DFT results

GeZn2PAs [P4mm, No. 99] by PET-OMat-S (machine-learned potential) (remark: without LO-TO splitting) => highest zone-center phonon 216 cm-1
As (arsenic) [P63/mmc, No. 194] by r2SCAN+D3(BJ) => energy relative to the Pm-3m structure 202.6 meV/atom
Mn3Co3Ga2N2 [Pmmm, No. 47] by DFT-PBEsol => longest distance from Co to its first shell of neighbours 1.859 Å
GeSi7C8 [Pm], on the lattice of SnSi7C8 by DFT (r2SCAN) => hole mass (harmonic mean over directions) 0.607 m_e
Au3In [P-6m2, No. 187] by PBEsol+SOC (remark: doubtful) => mean Fermi velocity 9.902 10⁵ m/s
SrIn2As2 [P63/mmc, No. 194], -3.6% uniaxial deformation along [11-20], cell otherwise fixed by DFT-PBEsol (remark: without LO-TO splitting) => highest zone-center phonon 214 cm-1
Gd2Pd9Ge3 [C2/c] by PBE+U => formation energy -0.72 eV/atom
ordered GaTe0.5Se0.5 [P-6m2, No. 187], biaxially strained by -2.4% in the (0001) plane by hybrid DFT (HSE06) => calculated smallest direct gap 1.357 eV [lab value: GaTe0.5Se0.5 (alloy, monoclinic, C2/m): band gap 1.8 eV (nanostructure, photoluminescence)]
Sc8Zr3Fe4 [Fm-3m, No. 225] by DFT-PBE => lattice constant a 13.19 Å
B1 zirconium nitride by MACE-MPA-0 (machine-learned potential) => shear modulus (Hill average) 127.1 GPa, Young's modulus (Hill average) 326.0 GPa, elastic constant C11 482.9 GPa, elastic constant C12 133.6 GPa, elastic constant C44 102.5 GPa, Poisson's ratio (Hill average) 0.283 [lab value: shear modulus 153 GPa (rock salt, average shear modulus), Young's modulus 510 GPa (fcc), C11 471 GPa (295 K, neutron scattering), C12 88 GPa (295 K, neutron scattering), C44 138 GPa (rock salt), Poisson's ratio 0.25]
ZrHf3O8 [Cm] by PW91 (remark: doubtful) => hole mass (harmonic mean over directions) 1.118 m_e
CoNiIn [P3m1, No. 156] by DFT (LDA) => density of states within about 0.2 eV of the Fermi level 1.155 states/eV per atom, spin polarisation near the Fermi level -43.70 %, largest spin moment on one atom 0.855 μB
ordered Ti0.5Hf0.5O2 [F-43m, No. 216], biaxially strained by +1% in the (001) plane by DFT (r2SCAN) => volume 27.1 Å³/atom
TiAuLi2 [P4/mmm, No. 123], same cell size and shape as TiAuCu2 by DFT-PBEsol => mean distance to the nearest neighbour 2.555 Å, mean distance from the Li site to its 14 nearest neighbours 2.822 Å
Ti5SnN6 [C2/m, No. 12] by revPBE => density of states within about 0.4 eV of the Fermi level 0.445 states/eV per atom
WTiO4 [Cmmm, No. 65], +1.5% strain applied along the [001] axis by DFT (LDA) => longest distance from W to its first shell of neighbours 2.003 Å, mean transverse strain -0.463 %
LaCuMo2O6 [P4/mmm, No. 123] by CHGNet 0.3.0 (machine-learned potential) (remark: doubtful: the cell is unstable against strain in DFT) => shear modulus (Hill average) 15.32 GPa, Young's modulus (Hill average) 44.53 GPa, elastic constant C11 173.1 GPa, elastic constant C12 136.0 GPa, elastic constant C13 148.9 GPa, elastic constant C33 250.3 GPa
WMoSe4 [P-6m2], +2.4% biaxial strain in the (0001) plane, other dimensions held by DFT (LDA) (remark: without LO-TO splitting) => highest zone-center phonon 342 cm-1
TiSiC2 [R3m, No. 160], +1.2% strain applied along the [0001] axis by DFT-PBEsol => lattice constant a 3.161 Å, lattice constant c 16.18 Å, density 3.558 g/cm³, mean distance to the nearest neighbour 1.935 Å, shortest distance from Ti to its first shell of neighbours 1.994 Å, longest distance from Ti to its first shell of neighbours 2.088 Å
HgZnSTe [R3m, No. 160] by Stillinger-Weber (force field) => shear modulus (Hill average) 20.41 GPa, Young's modulus (Hill average) 56.31 GPa, elastic constant C11 113.0 GPa, elastic constant C12 66.52 GPa, elastic constant C13 60.55 GPa, elastic constant C33 100.8 GPa
Rb2Cr2O7 (rubidium dichromate) [C2/c, No. 15] by DFT (LDA) => shortest distance from Rb to its first shell of neighbours 2.783 Å, longest distance from Rb to its first shell of neighbours 3.001 Å
Hf3TiS8 [P2/m] by WC => calculated smallest direct gap 0.436 eV
ordered KCl0.5Br0.5 [C2/m, No. 12] by hybrid DFT (HSE06) => calculated smallest direct gap 5.844 eV
Mn6BiO8 [Fm-3m] by PBE+U => volume 16.0 Å³/atom
RuCo3Si8 [Cmmm, No. 65] by DFT-PBE => longest distance from Co to its first shell of neighbours 2.358 Å
Zn2CdTe3 [Cmc21, No. 36] by HSE06@PBE => calculated smallest direct gap 1.829 eV
Y2CoZn4Pb4 [Pmm2, No. 25] by LAK => calculated band gap 0.00 eV
Pb2ZrHfO6 [P4/mmm, No. 123] by WC (remark: doubtful: it includes the strain energy of another functional's geometry) => formation energy -2.69 eV/atom
InAlAsSb [R3m], -1.5% uniaxial strain along [0001], other dimensions held by DFT-PBE => energy relative to the unstrained cell 1.989 meV/atom, uniaxial stress, positive in tension -1.439 GPa
CuGaSTe [I212121, No. 24] by PET-OMAD-S (machine-learned potential) (remark: without LO-TO splitting) => highest zone-center phonon 295 cm-1
A-gadolinium oxide by MACE-MPA-0+D3(BJ) (machine-learned potential) => volume 14.1 Å³/atom [lab value: Gd2O3 (Ia-3): volume 15.80 Å³/atom (293 K, diffraction)]
Ag2CdHgAs2S6 [P1, No. 1] by r2SCAN+D3(BJ) (remark: doubtful: it includes the strain energy of another functional's geometry) => formation energy -0.32 eV/atom